HfVO4 [P-42_1m]; DFT (PBEsol); volume 11.0 Å³ per atom
ordered In0.5Ga0.5P [Cm]; PET-OMAD-S (machine-learned potential); E_form -0.29 eV atom⁻¹
NbWTeS3, sheet; DFT-LDA (remark: doubtful); N(E) within ~0.4 eV of EF 0.502 states/eV per atom
ZrAs2 [Pnma]; r2SCAN+rVV10; N(E) within ~0.4 eV of EF 0.156 states/eV per atom
TiMoS4 [Cm], sheet, number of layers: 1; DFT (PBE); N(E) within ~0.2 eV of EF 0.539 states/eV per atom
PtAuZn2Ge2 [R3m], Ga-for-Ge substitution (Ga_{Ge}) (next to 1 Au, 3 Pt and 6 Zn), 1 in every 8 substituted; DFT (PBEsol); N(E) within ~0.4 eV of EF 0.377 states/eV per atom
WS2 [P63/mmc], sheet, 5 layers; HSE06@PBE; calculated bandgap 1.46 eV; vs observed: WS2 (single layer 1H, P63/mmc): band gap = 2.4 eV (monolayer, film)
ordered HfGe0.5Si0.5O4 [I-4], neutral native O interstitial (O_{i}), 24-atom simulation cell, with respect to the elemental phases; MACE-MPA-0 (machine-learned potential); formation energy E_f 2.53 eV
orthorhombic tridymite (SiO2) [C222_1], (110) surface plane, 13.2 Å thick film; BLYP; EA 4.76 eV; vs observed: SiO2 (amorphous): electron affinity = 0.9 eV (298 K)
Ag3Au2Bi [R32]; PET-OMat-S (machine-learned potential); E_form 0.03 eV atom⁻¹
HfSnS3Se [P3m1], Cl-for-S substitution (Cl_{S}) (site 2 of 3), 1 in every 12 substituted; r2SCAN+D3(BJ); lattice parameter along the a axis 3.662 Å; lattice parameter c 11.95 Å; average distance from the impurity site to the 3 nearest atoms 2.655 Å; volume change per atom -0.534 %
(100) RbCuTe surface [P4/nmm], 9.4 Å thick film; HSEsol; calculated bandgap 1.46 eV
ordered In0.5Ga0.5Se0.5Te0.5 [Cm], sheet, number of layers: 1; HSE06@PBE (remark: doubtful); EA 3.81 eV
ZnCuSi2O6 [Cm]; DFT (PBEsol); E_form -1.85 eV atom⁻¹
(001) Ta3Ge4Si2 surface [C2], 13.4 Å thick film; DFT (PBEsol); γ_surf 2.27 J/m²
SnSi5C6 [P3m1], neutral missing C atom (v_{C}) (site 3 of 6), supercell of 36 atoms; RPBE+D3 (remark: doubtful); net μ_spin per cell 0.400 μ_B; largest local magnetic moment (spin contribution) 0.036 μ_B
(110) ordered Ge0.75Si0.25 surface [C2/m], hydrogen-terminated film, 7.6 Å thick; SevenNet-l3i5 (machine-learned potential); surface formation energy with respect to the bulk and H2 molecules 0.445 J/m²
ordered Si0.5Ge0.5 [Pm], neutral interstitial O atom (O_{i}), supercell of 32 atoms; HSE06 hybrid DFT; calculated largest energy gap near the Fermi level 0.950 eV; calculated HOMO-LUMO energy gap ΔEHL 0.950 eV; vs observed: Si0.5Ge0.5 (alloy, amorphous): optical gap = 1.45 eV (film, hydrogenated a-Si,Ge:H, about 50 at.% Ge, glow discharge, Tauc plot)
(11-20) ordered AlP0.5As0.5 surface [R3m], 6.0 Å thick film; DFT (PBE); calculated bandgap 0.36 eV
GaS [P-6m2], sheet, number of layers: 2; r2SCAN+D3(BJ); reciprocal of the direction-averaged inverse hole effective mass 4.846 m₀
LaSi2NbO8 [I-4m2], In substituting for Si (site 2 of 2), 1 in 8; DFT (PBEsol) (remark: doubtful); largest local magnetic moment (spin contribution) 0.019 μ_B
PdNiGeSi [Pmn21]; PET-OMat-S (machine-learned potential) (remark: without LO-TO splitting); ω_max(Γ) 327 cm^-1
MnP-type NiSi [Pnma], (001) surface, 8.4 Å film; r2SCAN meta-GGA; E_vac − EF 4.47 eV; vs observed: NiSi (Pnma): work function = 4.84 eV
rutile SnO2 [P42/mnm], neutral Sn vacancy, under +3% of biaxial strain in the (001) plane, 24-atom cell; DFT (PBE); calculated largest energy gap near the Fermi level 0.912 eV; calculated HOMO-LUMO energy gap ΔEHL 0.000 eV; vs observed: undoped SnO2 (P42/mnm): band gap = 3.6 eV (300 K, optical)